Simulation summary

Formula, Symmetry, experiment, Functional, Remark, Computed band gap [eV]
NiCu4P2, P63cm, -, r2SCAN+rVV10, -, 0.00
BaAs2O6, No. 227, -, DD-RSH-CAM with spin-orbit coupling, -, 4.70
Mn2BaSb2, No. 139, "band gap = 0.41 eV (tetragonal ThCr2Si2-type, four-probe electrical resistivity)", HSE06 hybrid DFT, -, 0.84
WO2, P42/mnm, -, r2SCAN+U, -, 0.00
NiAs-type aluminium phosphide, -, "AlP (zinc blende, F-43m): band gap = 2.43 eV (298 K)", r2SCAN+rVV10, -, 0.00
CaCuSnS2, R-3m, -, r2SCAN meta-GGA, -, 0.00
Ta3O, R-3c, -, r2SCAN meta-GGA, -, 0.00
SnGa4AgSb3, No. 215, -, r2SCAN+rVV10, -, 0.00
Cu5Fe3, No. 139, -, r2SCAN meta-GGA, -, 0.00
FeRbCs2Br5F, No. 8, -, r2SCAN+U, -, 1.83
Y11Sb5O28, Pm, -, r2SCAN meta-GGA, -, 2.73
Cu2LaBaO4, No. 51, -, HSE06 hybrid DFT, -, 1.56
AlPO4, P32, AlPO4 (phase not stated): optical gap = 8.1 eV, r2SCAN meta-GGA, -, 6.08
manganese(II) tungstate (MnWO4), No. 8, -, BEEF-vdW, -, 1.12
V2CS2, No. 164, -, r2SCAN meta-GGA, -, 0.00
Mg5Se3, No. 129, -, r2SCAN+rVV10, -, 0.00
Hf2GeO2, No. 2, -, r2SCAN meta-GGA, -, 0.00
Mg4Bi2O9, No. 165, -, HSE06 hybrid DFT, -, 2.85
Ca3ZnCoO6, R-3c, -, r2SCAN+U, -, 1.56
TiBe3MgB3P3O18, No. 159, -, HSE06 hybrid DFT, -, 4.42
Ga2Zn2MnP4, No. 160, -, r2SCAN+rVV10, -, 0.58
AlMnF7, No. 20, -, r2SCAN+U, -, 2.83
Ni2PdSnO5, Cm, -, r2SCAN+U+rVV10, -, 1.68
FeY2Li2S5, No. 156, -, r2SCAN meta-GGA, -, 0.62
Cr4Ca3SrO8, No. 123, -, r2SCAN+U, -, 1.19
CsNdCdTe3, Cmcm, -, HSE06 hybrid DFT, 4f levels left out, 2.14
Ti4Te5, No. 2, -, r2SCAN+rVV10, -, 0.00
NbSc2O5, No. 2, -, r2SCAN meta-GGA, -, 0.95
MoHf3Mg, No. 12, -, r2SCAN meta-GGA, -, 0.00
CdZn2TeSe2, Cc, -, HSE06 hybrid DFT, -, 1.94
Rh2ZnSiS6, No. 92, -, r2SCAN+rVV10, -, 1.40
C3N4, P63/m, -, r2SCAN+rVV10, -, 3.73